Calculated properties

r²SCAN gives Cd3MnSe4 [I-42m] a volume of 27.9 Å³/atom.

Experiment gives PbF2 (Fm-3m) a volume of 17.38 Å³/atom (diffraction). HSE gives trigonal PbF2 [P-3m1] a volume of 18.5 Å³/atom.

r2SCAN+rVV10 predicts that CsRbCr2Br6 [Cc] has a volume of 30.7 Å³/atom.

r²SCAN predicts that cubic Mg2RuZn [F-43m] has a volume of 15.5 Å³/atom.

r2SCAN+rVV10 gives Na2SrTa2O7 [I4/mmm] a volume of 13.0 Å³/atom.

r2SCAN+U gives monoclinic MnHfO4 [P2/c] a volume of 10.3 Å³/atom.

r2SCAN+U gives CsCr2F5 [C2/m] a volume of 17.0 Å³/atom.

GGA-PBE predicts that cubic Fe2CoRh [Fm-3m] has a volume of 12.6 Å³/atom.